## Cu3PSe4 [P-43m], -1% biaxial strain in the (001) plane
SCAN results
calculated bandgap energy: 0.00 eV
experiment: unstrained Cu3PSe4 (Pmn21): band gap 1.35 eV (optical band gap)

## Na2ThAs2 [P-3m1], +2.4% biaxial strain in the (11-20) plane
PET-OMat-S (machine-learned potential) results
ΔE vs. the undeformed cell: 7.275 meV atom⁻¹
mean biaxial stress (tension positive): 1.718 GPa

## HfTa2WO10 [P4], on the lattice of HfV2WO10
HSE06 results
calculated smallest valence-to-conduction band gap at the same k-point: 3.361 eV

## IrRh2Te3S6 [C2/m]
r2SCAN results
volume: 21.3 Å³ per atom

## BeOsGe [I4mm]
PBEsol results
single-crystal elastic constant C33: 470.5 GPa
single-crystal elastic constant C44: 187.1 GPa
Hill-averaged Poisson ratio: 0.203
vL (polycrystal): 6.037 km s⁻¹
S-wave velocity of the polycrystalline material: 3.686 km s⁻¹
Debye temperature ΘD from the average sound velocity: 529.1 K

## K3HfZr2Te6 [Cm]
r2SCAN+SOC results
remark: doubtful: it includes the strain energy of another functional's geometry
enthalpy of mixing ΔH_mix from the R3m end members KZrTe2 and KHfTe2: -2.325 meV atom⁻¹

## W3Cr5 [P4/mmm]
PBEsol results
near-Fermi-level density of states (DOS, window half-width ≈ 0.2 eV): 0.616 states/eV per atom
Hill-averaged shear modulus GH: 124.7 GPa
VRH-averaged elastic modulus E: 327.9 GPa
single-crystal elastic constant C11: 510.3 GPa
single-crystal elastic constant C12: 184.3 GPa
single-crystal elastic constant C13: 187.0 GPa

## Ga3B2P3Sb2 [R3m]
HSE06 results
near-Fermi-level density of states (DOS, window half-width ≈ 0.2 eV): 0.084 states/eV per atom

## YPdP [F-43m]
PBEsol results
remark: without LO-TO splitting
ω_max(Γ): 225 cm⁻¹

## ordered Cd2PbSe1.5S0.5Te [C2]
optPBE-vdW results
formation energy: -0.46 eV atom⁻¹

## Ca2YAuO6 [Fm-3m]
r2SCAN results
remark: doubtful
harmonic average of the effective mass of holes over crystal directions: 2.011 m0

## Ta2AlSn3 [Fmm2]
HSE06 results
formation energy: 0.03 eV atom⁻¹

## MoGe2C3 [P3m1], on the lattice of MoSi2C3
HSE06 results
remark: without LO-TO splitting
ω_max(Γ): 847 cm⁻¹

## AgZn3 [I4/mmm]
N12 results
volume: 15.0 Å³ per atom

## CaMgGa3 [I-4m2]
BEEF-vdW results
formation energy: -0.36 eV atom⁻¹

## SrZrSi2O7 [C2], +2% biaxial strain in the (001) plane
PET-OMAD-S (machine-learned potential) results
ΔE vs. the undeformed cell: 6.129 meV atom⁻¹
mean biaxial stress (tension positive): 3.808 GPa